Computed values

ZnSnO2 in P4/nmm by r2SCAN -> theoretical band gap 1.6 eV
FeCoB2 in Amm2 by PET-OMat-S (machine-learned potential) -> volume 8 Å³ per atom
zinc blende cadmium(II) selenide by r2SCAN+rVV10 -> bulk modulus 54 GPa [observed: CdSe (P63mc): bulk modulus = 53 GPa]
Cu2PI in R-3m, on the lattice of Mn2PI by PBEsol -> mean distance to the nearest neighbour 2.489 Å, mean distance from the Cu site to its 3 nearest neighbours 2.366 Å
LiAgClBr in P4/mmm, -2.4% biaxial strain in the (100) plane by PBE0@PBE -> theoretical band gap 3.1 eV
Te3MoO12 in P4/m by PBEsol -> energy of formation -1.1 eV per atom
ordered GaP0.2Sb0.8 in P4/mmm by PBEsol (remark: doubtful) -> density of states within about 0.2 eV of the Fermi level 0.483 states/eV per atom
NbNH in Pmn2_1 by r2SCAN -> energy of formation -0.6 eV per atom
rhombohedral elemental antimony, +2.25% shear strain between [0001] and [1-100] by PBEsol -> mean distance to the nearest neighbour 2.922 Å, shortest distance from Sb to its first shell of neighbours 2.922 Å, longest distance from Sb to its first shell of neighbours 3.362 Å
In3Al2NSb4 in R3m by PBEsol -> density 5.247 g/cm³, mean distance to the nearest neighbour 2.562 Å, lattice constant a 4.286 Å, lattice constant c 53.69 Å, mean distance from the N site to its 4 nearest neighbours 2.406 Å
LiLa4AuO8 in Cmmm, +4.5% uniaxial strain along [001], other dimensions held by PBEsol -> hole mass (harmonic mean over directions) 3.685 m_e, energy relative to the unstrained cell 22.96 meV/atom, uniaxial stress, positive in tension 11.09 GPa
carbon, 2D sheet by WC -> lowest optical phonon at the zone centre (negative if imaginary) 877.4 cm⁻¹
TaGeSi in I4mm, -2% uniaxial strain along [110] by PBEsol -> theoretical band gap 0.0 eV [observed: unstrained TaGeSi (phase not stated): band gap = 0 eV (metallic, no gap)]
ilmenite-type lithium metaarsenate in R-3 by PBEsol (remark: without LO-TO splitting) -> top optical phonon 714 cm⁻¹
MoSnS4 in P-4m2 by PBEsol -> theoretical band gap 0.0 eV
In2GaYN4 in Pm by MACE-MPA-0 (machine-learned potential) -> volume 15 Å³ per atom
InAlO3 in R3c by PBEsol -> lowest optical phonon at the zone centre (negative if imaginary) 144.3 cm⁻¹
BeGeCTe in I2_12_12_1 by r2SCAN -> energy of formation 0.4 eV per atom
Hf3Zn in Pmm2 by vdW-DF-cx -> theoretical band gap 0.0 eV
ordered Ge0.75Si0.25O2 in Cmmm by PBE -> volume 9 Å³ per atom
zinc blende gallium monophosphide by PBE (remark: without LO-TO splitting) -> top optical phonon 345 cm⁻¹ [observed: highest zone-centre phonon = 364.2 cm⁻¹ (far-infrared ellipsometry)]
ScPb2BiO6 in Fm-3m by HSE06 -> theoretical smallest direct gap 3.249 eV
ordered Sn0.25Si0.75C in P3m1, +2.25% biaxial strain in the (0001) plane by PBE -> volume 12 Å³ per atom
potassium acid fluoride in I4/mcm, -1.2% biaxial strain in the (110) plane by LDA -> strain normal to the (110) plane 0.849 %